DFT results

Compound & Symmetry & System & Method & Result & observed \\
\hline
Cd2AsCl & P3m1 & (11-20)-oriented surface, 4.4 Å film & HSE06 & computed lowest direct bandgap 2.868 eV & - \\
wurtzite ZnSe & - & (11-20)-oriented surface, 8.1 Å film & r²SCAN & electron affinity 3.4 eV & ZnSe (F-43m): electron affinity 4.09 eV (approximate value) \\
CoGe & Pm-3m & (110)-oriented surface, 12.2 Å film & GGA-PBEsol & computed band gap 0.0 eV & bulk CoGe (P213): band gap 0 eV (metallic, no gap) \\
WMo2 & P-3m1 & (10-10) surface, 3.8 Å film & GGA-PBEsol & WF 4.2 eV & - \\